- C4N5S3 [P-1, #2]: r2SCAN+D3(BJ) a 4.154 Å, b lattice parameter 8.401 Å, c lattice constant 9.914 Å, mass density 2.193 g cm⁻³, average nearest-neighbor distance 1.427 Å, min. S–1NN distance 1.620 Å; vs lab value: a = 4.446, b = 8.407, c = 9.671 Å (single crystal, 293 K, single-crystal X-ray diffraction, on the paper's own axes)
- Mg3Sc2O6 [R3m, #160], at the lattice parameters of Mg3Ga2O6: DFT-PBEsol effective mass of electrons 0.71 m_0
- Cd5ZnS2Te4 [Cm, #8]: BEEF-vdW calculated minimum direct energy gap 0.558 eV
- PdInSn4 [P4/mmm, #123]: DFT (LDA) density of electronic states g(E) within roughly 0.2 eV on either side of the Fermi level 0.415 states/eV per atom, elastic stiffness coefficient c11 84.51 GPa, elastic stiffness coefficient c12 66.31 GPa, elastic stiffness coefficient c13 58.48 GPa, elastic stiffness coefficient c33 81.27 GPa, elastic stiffness coefficient c44 -10.16 GPa